DFT results

At the PBEsol level, PbSb2O6-type strontium metaantimonate (P-31m) (remark: without LO-TO splitting) shows a highest optical phonon frequency at Γ of 648 cm⁻¹.
According to PBEsol, RuCuAl2 (P4/mmm) (remark: without LO-TO splitting) has a highest optical phonon frequency at Γ of 413 cm⁻¹.
According to PBEsol, Ta3Ni (Pm-3m) (remark: without LO-TO splitting) has a highest optical phonon frequency at Γ of 195 cm⁻¹.
According to LDA, wurtzite HgS (P63mc) (remark: without LO-TO splitting) has a highest optical phonon frequency at Γ of 295 cm⁻¹. In experiments on HgS (cinnabar, P3121), the highest zone-centre phonon is 347.6 cm⁻¹ (powder, Raman spectroscopy).
At the PBEsol level, PbSb2O6 (P-31m) (remark: without LO-TO splitting) shows a highest optical phonon frequency at Γ of 640 cm⁻¹.
At the PBEsol level, HfZrCSi (P4/mmm) (remark: without LO-TO splitting) shows a highest optical phonon frequency at Γ of 477 cm⁻¹.
According to SevenNet-0 (machine-learned potential), anti-NiAs-type niobium nitride (+1% (0001) biaxial strain) (remark: without LO-TO splitting) has a highest optical phonon frequency at Γ of 475 cm⁻¹.
According to r²SCAN, C15 ZrMo2 (Fd-3m) (remark: without LO-TO splitting) has a highest optical phonon frequency at Γ of 323 cm⁻¹.
At the PET-OMat-S (machine-learned potential) level, NbWCo6 (P-6m2) (remark: without LO-TO splitting) shows a highest optical phonon frequency at Γ of 290 cm⁻¹.
At the PET-OMAD-S (machine-learned potential) level, CsYTe2 (R-3m) (remark: without LO-TO splitting) shows a highest optical phonon frequency at Γ of 176 cm⁻¹.
At the PBEsol level, GaBP2 (P3m1) (remark: without LO-TO splitting) shows a highest optical phonon frequency at Γ of 707 cm⁻¹.
According to r²SCAN, Ag3Cu3Sn2 (P-6m2) (remark: without LO-TO splitting) has a highest optical phonon frequency at Γ of 186 cm⁻¹.